Cs3KH4O4 [P1]
functional: r²SCAN
theoretical density: 3.971 g cm⁻³
mean NN distance: 1.592 angstrom
lattice constant a: 5.999 angstrom
lattice parameter b: 6.161 angstrom
cell parameter along the c axis: 6.174 angstrom
mean bond length at the K site for 9-fold coordination: 2.912 angstrom

LuScSe2O6F2 [Pm]
functional: HSE06
theoretical density: 4.640 g cm⁻³
mean NN distance: 1.824 angstrom
lattice constant a: 4.227 angstrom
lattice parameter b: 6.789 angstrom
cell parameter along the c axis: 6.400 angstrom
β (conventional cell): 94.26 °

La3AlO [Pm-3m]
functional: r²SCAN
theoretical density: 5.967 g cm⁻³
mean NN distance: 2.728 angstrom
lattice constant a: 5.039 angstrom
⟨dNN⟩ (Al site, 12-fold coordination): 3.563 angstrom
expt.: a = 5.032 Å (X-ray powder diffraction)

TiTe2 [Fd-3m]
functional: r²SCAN
theoretical density: 5.887 g cm⁻³
mean NN distance: 2.781 angstrom
lattice constant a: 11.10 angstrom
⟨dNN⟩ (Te site, 3-fold coordination): 2.781 angstrom
expt.: TiTe2 (CdI2 type, P-3m1): density = 6.26 g/cm³ (X-ray diffraction)

RbLaO2 [R-3m]
functional: PBEsol
theoretical density: 5.517 g cm⁻³
mean NN distance: 2.576 angstrom
lattice constant a: 3.711 angstrom
cell parameter along the c axis: 19.41 angstrom
⟨dNN⟩ (Rb site, 6-fold coordination): 2.971 angstrom
expt.: a = 3.739, c = 19.64 Å (diffraction)

Be4Se3O [P-43m]
functional: r²SCAN
theoretical density: 4.248 g cm⁻³
mean NN distance: 1.946 angstrom
lattice constant a: 4.834 angstrom
⟨dNN⟩ (Se site, 4-fold coordination): 2.215 angstrom

L12-ordered Fe3Pt, -1.2% (110) biaxial strain
functional: r²SCAN
theoretical density: 11.44 g cm⁻³
mean NN distance: 2.616 angstrom
shortest Pt–neighbor distance in the first coordination shell: 2.616 angstrom
longest Pt–neighbour distance in the first coordination sphere: 2.718 angstrom
strain along the (110) plane normal: 2.662 %

chalcopyrite MgSiP2 [I-42d]
functional: r²SCAN
theoretical density: 2.276 g cm⁻³
mean NN distance: 2.326 angstrom
lattice constant a: 5.722 angstrom
cell parameter along the c axis: 10.19 angstrom
⟨dNN⟩ (Mg site, 4-fold coordination): 2.545 angstrom
expt.: density = 2.3 g/cm³ (chalcopyrite, 298 K, X-ray), a = 5.718 Å (chalcopyrite, 298 K)

VRe2 [I4/mmm]
functional: r²SCAN
theoretical density: 16.60 g cm⁻³
mean NN distance: 2.610 angstrom
lattice constant a: 3.040 angstrom
cell parameter along the c axis: 9.164 angstrom
⟨dNN⟩ (Re site, 8-fold coordination): 2.651 angstrom

Hf2V3Ni [R-3m]
functional: r²SCAN
theoretical density: 10.15 g cm⁻³
mean NN distance: 2.666 angstrom
lattice constant a: 5.019 angstrom
cell parameter along the c axis: 12.80 angstrom
⟨dNN⟩ (Hf site, 16-fold coordination): 3.016 angstrom

D019 Mn3Sn
functional: r²SCAN
theoretical density: 7.133 g cm⁻³
mean NN distance: 2.829 angstrom
lattice constant a: 5.754 angstrom
cell parameter along the c axis: 4.604 angstrom
⟨dNN⟩ (Sn site, 12-fold coordination): 2.868 angstrom
expt.: a = 5.676, c = 4.531 Å (Powder XRD of crushed crystals)

anti-K2NiF4-type Ca4Sb2O
functional: HSE06
theoretical density: 3.890 g cm⁻³
mean NN distance: 2.687 angstrom
lattice constant a: 4.686 angstrom
cell parameter along the c axis: 16.32 angstrom
average first-shell bond length around the Ca site: 3.042 angstrom
expt.: a = 4.677 Å

Sc2IrSn [P4/mmm]
functional: PBEsol
theoretical density: 8.682 g cm⁻³
mean NN distance: 2.851 angstrom
lattice constant a: 3.113 angstrom
cell parameter along the c axis: 7.911 angstrom
⟨dNN⟩ (Ir site, 8-fold coordination): 2.763 angstrom

ordered Al1.5Ga0.5O3 [Cm]
functional: r²SCAN
theoretical density: 4.222 g cm⁻³
mean NN distance: 1.794 angstrom
lattice constant a: 11.95 angstrom
lattice parameter b: 2.950 angstrom
cell parameter along the c axis: 5.668 angstrom
β (conventional cell): 103.8 °

Al3Se2S2 [C2/m]
functional: r²SCAN
theoretical density: 3.775 g cm⁻³
mean NN distance: 2.454 angstrom
lattice constant a: 11.92 angstrom
lattice parameter b: 3.578 angstrom
cell parameter along the c axis: 6.324 angstrom
β (conventional cell): 98.60 °

LaInO3 [P21/m]
functional: PBEsol
theoretical density: 6.235 g cm⁻³
mean NN distance: 2.134 angstrom
lattice constant a: 6.115 angstrom
lattice parameter b: 4.093 angstrom
cell parameter along the c axis: 6.655 angstrom
β (conventional cell): 105.2 °

ordered Sr0.5Ca0.5O [P4/nmm], 4/4 superlattice
functional: r²SCAN
theoretical density: 4.229 g cm⁻³
mean NN distance: 2.421 angstrom
lattice constant a: 3.546 angstrom
cell parameter along the c axis: 19.95 angstrom
mean bond length at the Sr site for 6-fold coordination: 2.541 angstrom
mean bond length at the Ca site for 6-fold coordination: 2.464 angstrom

PbB2HfS6 [R-3]
functional: HSE06
theoretical density: 4.506 g cm⁻³
mean NN distance: 2.003 angstrom
lattice constant a: 6.140 angstrom
cell parameter along the c axis: 20.31 angstrom
average first-shell bond length around the S site: 1.813 angstrom

CaLa2Ga3 [P4/mmm]
functional: r²SCAN
theoretical density: 5.612 g cm⁻³
mean NN distance: 3.208 angstrom
lattice constant a: 3.698 angstrom
cell parameter along the c axis: 11.40 angstrom
⟨dNN⟩ (Ga site, 8-fold coordination): 3.234 angstrom

CrWPt10 [I4/mmm]
functional: r²SCAN
theoretical density: 20.05 g cm⁻³
mean NN distance: 2.722 angstrom
lattice constant a: 3.892 angstrom
cell parameter along the c axis: 23.91 angstrom
mean bond length at the Cr site for 12-fold coordination: 2.711 angstrom
mean bond length at the W site for 12-fold coordination: 2.711 angstrom

V3Se2 [I4/mmm]
functional: rVV10
theoretical density: 6.044 g cm⁻³
mean NN distance: 2.590 angstrom
lattice constant a: 3.198 angstrom
cell parameter along the c axis: 16.70 angstrom
average first-shell bond length around the V site: 2.769 angstrom

SbS2 [C2]
functional: rVV10
theoretical density: 4.181 g cm⁻³
mean NN distance: 2.381 angstrom
lattice constant a: 15.68 angstrom
lattice parameter b: 3.994 angstrom
cell parameter along the c axis: 11.65 angstrom
β (conventional cell): 125.9 °

RuRh3Ga4 [P4/mmm]
functional: r²SCAN
theoretical density: 10.59 g cm⁻³
mean NN distance: 2.576 angstrom
lattice constant a: 3.005 angstrom
cell parameter along the c axis: 11.96 angstrom
average first-shell bond length around the Ga site: 2.704 angstrom

YCr2GeSi [I4mm]
functional: PBEsol
remark: not the ground state
theoretical density: 6.192 g cm⁻³
mean NN distance: 2.499 angstrom
lattice constant a: 3.817 angstrom
cell parameter along the c axis: 10.81 angstrom
⟨dNN⟩ (Cr site, 4-fold coordination): 2.400 angstrom